[LDA] Al2NP [P-6m2]: electron effective mass = 0.13 m_e
[PET-MAD-S 1.6 (machine-learned potential)] BaSrTi2O6 [Imm2], +1.2% uniaxial strain along [100]: energy relative to the unstrained cell = 1.194 meV/atom, uniaxial stress, positive in tension = 2.543 GPa
[LAK] NaTiO₂ [No. 160] (remark: doubtful: it includes the strain energy of another functional's geometry): formation energy = -2.69 eV/atom
[r²SCAN] YTaO₄ [No. 4], (001) plane strained biaxially by -1%: calculated band gap = 3.64 eV [measured: unstrained YTaO4 (phase not stated): optical gap = 5.2 eV (luminescence excitation spectrum)]
[GGA-PBEsol] Zr4CAs4 [I4/mmm], +1.5% biaxial strain in the (001) plane: calculated band gap = 0.00 eV
[GGA-PBEsol] NiHg₄ [No. 229], at 4.5 gigapascals (remark: without LO-TO splitting): highest zone-center phonon = 249 cm-1
[PBE+D3(BJ)] AlB₃N₃P [No. 156], at 1.5 gigapascals: volume = 8.2 Å³/atom
[GGA-PBE] cubic SrTiO₃, (001) plane strained biaxially by +0.5%: density = 4.943 g/cm³, mean distance to the nearest neighbour = 2.136 Å, shortest distance from Sr to its first shell of neighbours = 2.790 Å, longest distance from Sr to its first shell of neighbours = 2.801 Å, strain normal to the (001) plane = -0.308 % [measured: unstrained SrTiO3 (cubic perovskite, Pm-3m): density = 5.116 g/cm³ (X-ray density)]
[GGA-PBE] TaNbN₂ [No. 174], (0001) in-plane biaxial strain of -2.4%, no out-of-plane cell relaxation: mean distance to the nearest neighbour = 2.062 Å, shortest distance from Ta to its first shell of neighbours = 2.135 Å, longest distance from Ta to its first shell of neighbours = 2.141 Å
[GGA-PBE] wurtzite LiF [P63mc]: volume = 10.6 Å³/atom [measured: LiF (Fm-3m): volume = 8.17 Å³/atom (diffraction)]
[GGA-PBE] Mg₃Cd₅O₈ [No. 6]: density = 5.275 g/cm³, mean distance to the nearest neighbour = 2.076 Å, lattice constant a = 8.312 Å, lattice constant b = 3.491 Å, lattice constant c = 8.328 Å, β of the conventional cell = 96.31 °
[GGA-PBE] Mo₄SeTe₇ [No. 156], (0001) plane strained biaxially by +0.5% (remark: doubtful): electron effective mass = 0.81 m_e